DFT results

PBE run on MgO2Zn [#166], (11-20) surface, 8.9 Å thin film finished: calculated band gap = 1.2 eV [experiment: MgO2Zn (alloy, P63mc): band gap 4.5 eV (film)]
PBE run on CsCaBrCl2 [P4/mmm] finished: highest zone-centre vibration of the computed cell = 240.4 cm⁻¹
PBE run on CrCo [P4/mmm], (110) surface, 5.2 Å film (remark: doubtful) finished: density of states within about 0.2 eV of the Fermi level = 1.602 states/eV per atom
PBEsol run on gold [#139], substitutional Li atom, (001)-oriented, in-plane biaxial strain of +1.6%, 1 of 27 sites doped finished: substitution energy = -1.4 eV
PBE+D3(BJ) run on ZrSSe [P3m1], sheet, 3 layers finished: cleavage energy = 0.5 J/m2
PBEsol run on CdSnHg2S4 [P4/mmm] (remark: doubtful) finished: density of states within about 0.4 eV of the Fermi level = 0.200 states/eV per atom
PBEsol run on Ag4LiZn3 [Im-3m] finished: volume = 15 Å³/atom
r2SCAN run on KNa [#221] finished: density of states within about 0.4 eV of the Fermi level = 0.566 states/eV per atom, shear modulus (Hill average) = 2.12 GPa, Young's modulus (Hill average) = 5.59 GPa, Poisson's ratio (Hill average) = 0.316
SCAN run on Ni2Al5 [P63/mmc], Fe substituting for Ni (9-fold site), 1 in 8 (remark: doubtful: it includes the strain energy of another functional's geometry) finished: substitution energy = 0.8 eV
PBE run on Al3Co4Fe [#229], neutral antisite Co on the Al sublattice, supercell size: 32 atoms finished: mean outward shift of the defect site's first shell of neighbours = -0.028 Å, largest shift of a host atom = 0.028 Å
r2SCAN run on aluminium [#139], substitutional Ge atom, site fraction 1/36 finished: lattice constant a = 2.829 Å, lattice constant c = 3.989 Å, mean distance from the doped site to its 12 nearest neighbours = 2.841 Å, change in volume per atom = 0.329 %
revTPSS run on γ-lithium aluminium oxide (remark: doubtful: it includes the strain energy of another functional's geometry) finished: formation energy = -2.8 eV/atom [experiment: formation enthalpy -1190 kJ/mol (298 K, Kubaschewski's thermochemical tables)]